- tetragonal Cu2TlS2 (#139): revPBE volume per atom 21 Å³/atom; vs expt.: volume 19.09 Å³/atom (diffraction)
- trigonal Ta2W4CN5 (#156): r2SCAN+rVV10 (remark: doubtful: it includes the strain energy of another functional's geometry) formation energy per atom -0.5 eV per atom
- shandite (Ni3Pb2S2): vdW-DF2 formation energy per atom -0.3 eV per atom
- Ir5Co3Al8 (Pmmm): SevenNet-l3i5 (machine-learned potential) modulus of rigidity (Hill average) 78.90 GPa, polycrystalline Young's modulus (Hill) 210.9 GPa, polycrystalline Poisson's ratio ν (Hill average) 0.336, isotropic aggregate V_P 5.416 km s⁻¹, S-wave velocity of the polycrystalline material 2.689 km s⁻¹, Debye temperature from elastic constants 383.3 K
- tetragonal W5Co2MnNi2 (#123): DFT (PBEsol) density 15.45 g/cm³, mean NN distance 2.573 Å, a-axis lattice constant 3.139 Å, cell parameter along the c axis 13.20 Å, ⟨d⟩ from the W site to its 14 NNs 2.750 Å
- trigonal CdZn3S2Se2 (#156): DFT (PBE) formation energy per atom -0.7 eV per atom
- rhombohedral SrAl2TiO6 (#155): HSE06 hybrid DFT calculated band gap E_g 3.1 eV
- Ga5AlP6 (P3m1), -0.5% biaxial strain in the (0001) plane: DFT (PBE) calculated minimum direct band gap 1.445 eV
- rhombohedral Mn2SSe (#166), spins alternating (0001) planes: DFT (PBE) calculated band gap E_g 0.6 eV
- tetragonal Zr3TiN4 (#139): r2SCAN meta-GGA calculated band gap E_g 0.0 eV
- rhombohedral Ni3Tl2S2 (#166), +3% biaxial strain in the (10-10) plane: PET-OMAD-S (machine-learned potential) E_strain 8.214 meV per atom, average in-plane stress (σ_xx + σ_yy)/2 (tensile > 0) 2.424 GPa
- KCs3BrICl2 (P4/mmm), +1.5% shear strain between [001] and [100]: HSE06@PBE calculated minimum direct band gap 5.119 eV